formula & space group & case & functional & remark & highest-frequency Γ mode without LO–TO splitting [1/cm] & measured \\
\hline
ordered PbS$_{0.5}$Se$_{0.5}$ & #156 & - & PET-OMat-S (machine-learned potential) & without LO-TO splitting & 151 & - \\
wurtzite CdSe & #186 & - & PBEsol & without LO-TO splitting & 184 & - \\
rock salt CHf & #225 & at 8 GPa & PBEsol & without LO-TO splitting & 478 & - \\
3C-SiC & F-43m & at 6 GPa & PBEsol & without LO-TO splitting & 809 & SiC (3C (zinc blende), F-43m) at ambient pressure: highest zone-centre phonon = 797.5 cm⁻¹ (292 K, FTIR reflectance) \\
NaPCO & R3m & - & vdW-DF-C09 & without LO-TO splitting & 1753 & - \\
CPbY$_3$ & #221 & - & rev-vdW-DF2 & without LO-TO splitting & 410 & - \\
Ag$_2$Cl$_6$Pt & #225 & - & PBEsol & without LO-TO splitting & 379 & - \\
ordered Ga$_{0.5}$Al$_{0.5}$P & #160 & - & PBEsol & without LO-TO splitting & 437 & - \\
rock salt CsF & - & at 4 GPa & PBEsol & without LO-TO splitting & 162 & CsF (Fm-3m): highest zone-centre phonon = 127 cm⁻¹ (film, far-infrared transmission) \\
AgLi & #141 & - & PBEsol & without LO-TO splitting & 370 & - \\
GaInN$_3$Sc & #156 & - & PET-MAD-S 1.6+D3(BJ) (machine-learned potential) & without LO-TO splitting & 660 & - \\
B2 AlRu & - & +1.6% biaxial strain in the (001) plane & SevenNet-0 (machine-learned potential) & without LO-TO splitting & 174 & - \\
cubic CsK$_2$Sb & - & - & PBEsol & without LO-TO splitting & 110 & - \\
rock salt LaTe & #225 & -4.5% biaxial strain in the (111) plane & LDA & without LO-TO splitting & 172 & - \\
Be & #194 & at 5 GPa & PBE+D3 & without LO-TO splitting & 763 & - \\
fluorite-type Al$_2$Pt & - & - & MEAM (force field) & without LO-TO splitting & 400 & - \\